Simulation summary

* SnGeSi2O8 in Immm, at 9 GPa: DFT (PBEsol) ε_s 12.5
* Hg2Sb2O5 in P-3m1: DFT-LDA (remark: doubtful: it includes the strain energy of another functional's geometry) ΔE_f -1.01 eV atom⁻¹
* InGa₂AlSe₆ in R3, #146, (0001) biaxial strain, ε = +2.4%: PET-MAD-S 1.6 (machine-learned potential) average volume per atom 22.9 Å³/atom
* TaSi₃Ge₄ in P-43m, #215: DFT (PBEsol) (remark: without LO-TO splitting) maximum zone-center phonon frequency (no LO-TO splitting) 358 cm^-1
* BaSr2Cr2O7 in I4/mmm: PBE+U ΔE_f -2.66 eV atom⁻¹
* SiGe₅N₈ in Cc, #9, (001) in-plane biaxial strain of -2.4%, no out-of-plane cell relaxation: r2SCAN meta-GGA (remark: doubtful) directional harmonic mean hole mass ⟨1/m_h*⟩⁻¹ 1.670 m₀
* inverse Heusler Mn2CoAl in F-43m: DFT (PBE) (remark: doubtful) crystal density 6.902 g/cm3, avg. NN distance r_NN 2.482 Å, lattice parameter a 5.733 Å, mean Al-site bond distance (CN = 8) 2.482 Å; vs measured: a = 5.839 Å (polycrystal, powder XRD)
* SiC in P3m1, #156, under +2.25% shear between [0001] and [1-100]: DFT (PBEsol) strain energy 2.613 meV atom⁻¹, shear stress τ 3.605 GPa
* Ni₃Sn₄ in C2/m, #12, +1% strain applied along the [010] axis: r2SCAN+SOC average volume per atom 17.8 Å³/atom; vs measured: unstrained Ni3Sn4 (C2/m): volume 17.86 Å³/atom (diffraction)
* InAg₇Se₄ in C2/m, #12: DFT-LDA ΔE_f 0.11 eV atom⁻¹
* Ni3Cu3Sn2 in Pm, -3% uniaxial strain along [100]: r2SCAN meta-GGA average volume per atom 13.1 Å³/atom
* Ba₃Nb₂VO₉ in P-3m1, #164: PBE+U ΔE_f -3.20 eV atom⁻¹
* Cs₂PbSnBr₆ in Fm-3m, #225, +0.8% strain applied along the [001] axis: DFT (PBEsol) (remark: doubtful: the result may have an error that comes from the set-up or the analysis) electron effective mass 0.15 m₀
* Mg₂ZrSnO₆ in P4/mmm, #123: WC (remark: doubtful: it includes the strain energy of another functional's geometry) ΔE_f -2.04 eV atom⁻¹
* CoAuIn2 in Cmmm: DFT (PBE) (remark: doubtful) magnetic moment 0.24 Bohr magnetons per atom
* In₂S₂Te in I4/mmm, #139: PET-OMat-S (machine-learned potential) (remark: doubtful: it relaxed to a cell whose proportions differ from the given one's by over 8%) ΔE_f -0.04 eV atom⁻¹